Ge3Hf3N8 (space group R3) by DFT (PBE) => mean atomic volume 13.6 A^3/atom
lithium ruthenium iridium oxide Li4RuIrO6 (space group C2), +1.6% equibiaxial strain in (010) by PET-OMat-S+D3(BJ) (machine-learned potential) => mean atomic volume 9.0 A^3/atom
AlNb2AsS4 (space group P-3m1) by DFT (PBE) => mean atomic volume 18.8 A^3/atom
Pt3Sb2Se2 (space group I213) by MACE-MPA-0 (machine-learned potential) => mean atomic volume 21.8 A^3/atom
Fe2PtPd2Ni3 (space group Pmm2) by EAM (force field) => mean atomic volume 12.5 A^3/atom
Ge3Si3N8 (space group R3) by DFT (PBEsol) => mean atomic volume 10.5 A^3/atom
barium silicide Ba2Si3 (space group Imm2) by DFT (PBE) => mean atomic volume 30.7 A^3/atom
Co3Cu (space group C2/m) by DFT (PBE) => mean atomic volume 11.2 A^3/atom
B2 MgAg (space group Pm-3m) by SCAN => mean atomic volume 17.7 A^3/atom [experimental value: volume 17.64 Å³/atom (diffraction)]
intermetallic NiCuIn (space group P3m1) by WC => mean atomic volume 14.5 A^3/atom
maricite-type sodium manganese phosphate, -0.5% equibiaxial strain in (100) by DFT (r2SCAN) (remark: not the ground state) => mean atomic volume 11.8 A^3/atom [experimental value: unstrained NaMnPO4 (Pnma): volume 11.46 Å³/atom (diffraction)]
InGa2Al3N6 (space group Cm), +1% uniaxial strain along [001] by DFT (r2SCAN) => mean atomic volume 11.6 A^3/atom
NbSiC2 (space group P3m1) by DFT (PBE) => mean atomic volume 12.4 A^3/atom
SiGe (space group Pm) by DFT (PBEsol) => mean atomic volume 21.4 A^3/atom
gallium aluminum phosphide GaAlP2 (space group Cm) by GFN1-xTB (tight binding) => mean atomic volume 21.9 A^3/atom
Mg4SSeTe2 (space group Pm) by PET-OMat-S+D3(BJ) (machine-learned potential) => mean atomic volume 28.2 A^3/atom